First-principles data

With HSE06, we obtain for Mn3WO6 [No. 148] (-1.5% uniaxial strain along [11-20]) (remark: not the ground state) a net magnetization of 1.50 μB per atom.
With MEAM (force field), we obtain for Rh [No. 166] (at 6 GPa) a V/N of 13.4 Å^3/atom. In the lab, Rh (Fm-3m) at ambient pressure shows a volume of 13.75 Å³/atom (diffraction).
With r2SCAN, we obtain for CoRh3Bi4P4 [No. 1] (-3% biaxial strain in the (100) plane, other dimensions held) (remark: doubtful: the average over energy may be far from the value at the Fermi level itself, and can even change the other way) a DOS near EF (about ±0.4 eV) of 0.174 states/eV per atom.
Calculations on SrIrFe [No. 74] with PBEsol yield a bulk elastic modulus of 112 GPa.
With LDA, we obtain for Mg3STe2 [No. 44] (remark: doubtful: it includes the strain energy of another functional's geometry) a formation energy per atom of -1.03 eV/atom.
With BLYP+D3(BJ), we obtain for SnSiO3 [R3m] (remark: doubtful) a bulk elastic modulus of 202 GPa.
Calculations on Sr2ZrRuO6 [Fm-3m] with r2SCAN yield a V/N of 13.1 Å^3/atom.
Calculations on HfZrSi2O8 [P-42m] (on the lattice of HfZrTi2O8) with HSE06 yield a mean nearest-neighbor separation of 1.926 angstrom and an average distance from the Si site to its 4 nearest neighbors of 1.887 angstrom.